1. MgIn2N2 (space group R-3m): r²SCAN+rVV10 rigidity modulus 65 GPa, elastic modulus 164 GPa
2. Cr4K2O13 (space group Pc): r²SCAN+U with independent particles and r²SCAN+U's gap, at 589 nm birefringence Δn at 589 nm for a photon energy below the direct gap 0.103, refractive index n at 589 nm (below the direct band gap) 2.33
3. AgPRbS3 (space group P-1), (001) surface: r2SCAN surface formation energy 0.17 J m-2
4. GeMg2O4 (space group Fd-3m): r2SCAN cell volume per atom 10.0 Å^3/atom; vs expt.: volume = 10.01 Å³/atom (diffraction)
5. antiperovskite AlLa3N (space group Pm-3m): r2SCAN energy width of the hyperbolic regime 0.00 eV, CIELAB chroma 7, CIE 1976 lightness (L*) 79, a* (redness/greenness) 7, b* 2, lowest plasma energy ħω_p over all polarisations 3.36 eV
6. PtRhTe3 (space group R-3m): r²SCAN+rVV10 ΔEf -0.41 eV/atom
7. InGa2Sb3 (space group Cc): r²SCAN+rVV10 ρ 5.65 g/cc, E_compound − E_competing phases 7 meV atom⁻¹, atomization energy per atom 3.05 eV/atom
8. icosahedral boron arsenide (AsB6): r2SCAN ΔEf -0.21 eV/atom
9. AlGa2Te3 (space group C2/m): fully quasi-harmonic phonons in HSE06+D3 (with r²SCAN's k-mesh correction) HSE06 fully quasi-harmonic mean linear CTE at 300 K 9.6 ppm/K
10. Mg2N3Ta (space group Cmc2_1): r²SCAN+rVV10 BTE-calculated LTC along the a axis at 300 K using r2SCAN 31.73 W/(m K), lattice thermal conductivity along the b axis at 300 K (BTE, r2SCAN) 31.90 W/(m K), r2SCAN BTE lattice thermal conductivity along c at 300 K 37.65 W/(m K), thermal-conductivity-weighted median phonon mean free path at 300 K from r2SCAN BTE calculations 176.8 nm, lattice contribution to the thermal conductivity at 300 K (directional average, single isotope per element, r2SCAN + BTE) 34.51 W/(m K), four-phonon (4ph) share of scattering among the phonons responsible for heat transport at 300 K from the Peierls–Boltzmann equation in r2SCAN 2.2 %
11. sulvanite Cu3NbSe4 (space group P-43m): r2SCAN r2SCAN Boltzmann-transport lattice thermal conductivity κl along the best-conducting direction at 300 K 5.63 W/(m K)
12. double perovskite CuO6Sr2Te: r²SCAN+U+rVV10 ρ 6.18 g/cc, E_compound − E_competing phases -26 meV atom⁻¹
13. Cs2F6Nb (space group P-3m1): r2SCAN ρ 4.53 g/cc, E_compound − E_competing phases -15 meV atom⁻¹, atomization energy per atom 4.73 eV/atom
14. CuHfRbTe3 (space group P2_1/m): r2SCAN BTE-calculated LTC along the a axis at 300 K using r2SCAN 0.31 W/(m K), lattice thermal conductivity along the b axis at 300 K (BTE, r2SCAN) 0.75 W/(m K), r2SCAN BTE lattice thermal conductivity along c at 300 K 0.34 W/(m K), thermal-conductivity-weighted median phonon mean free path at 300 K from r2SCAN BTE calculations 3.6 nm, lattice contribution to the thermal conductivity at 300 K (directional average, single isotope per element, r2SCAN + BTE) 0.49 W/(m K), four-phonon (4ph) share of scattering among the phonons responsible for heat transport at 300 K from the Peierls–Boltzmann equation in r2SCAN 36.4 %
15. CdGa4Sb4S (space group R3m): HSE06 phonon thermal conductivity in the direction of highest conductivity at 300 K from HSE06 Boltzmann transport calculations 13.03 W/(m K), ΔκL/κL from natural to isotopically pure composition (HSE06, 300 K) 1.6 %
16. O4TiV2 (space group Fd-3m): r²SCAN+U MFP above which phonons contribute half of κL at 300 K from the Boltzmann transport equation with r²SCAN+U 90.4 nm, Γ_4ph/Γ_total of heat-carrying phonons at 300 K (r2SCAN+U, BTE) 7.0 %, normalised phonon thermal conductivity κph/κph,bulk at grain size d = 50 nm and T = 300 K (r2SCAN+U) 39.5 %